{"formula": "AgCuPdSn", "sg": "Pm", "case": "-1.2% biaxial strain in the (100) plane", "xc": "r2SCAN", "unit cell dimension a [angstrom]": 5.112, "b-axis lattice constant [angstrom]": 4.466, "unit cell dimension c [angstrom]": 5.669, "calculated density [g/cc]": 10.18, "mean distance to the closest neighbouring atom [angstrom]": 2.727, "shortest Cu–neighbor distance in the first coordination shell [angstrom]": 2.713}
{"formula": "CaCH2O3Cl", "sg": "#12", "case": "ε_biax = -1.5% in the (001) plane", "xc": "r2SCAN", "unit cell dimension a [angstrom]": 9.659, "b-axis lattice constant [angstrom]": 7.224, "unit cell dimension c [angstrom]": 6.890, "calculated density [g/cc]": 2.473, "mean distance to the closest neighbouring atom [angstrom]": 1.405, "shortest Ca–neighbor distance in the first coordination shell [angstrom]": 2.413, "measured": "CaCH2O3Cl (C2/m): b = 7.38 Å (single crystal, 297 K, single-crystal X-ray diffraction, on the paper's own axes)"}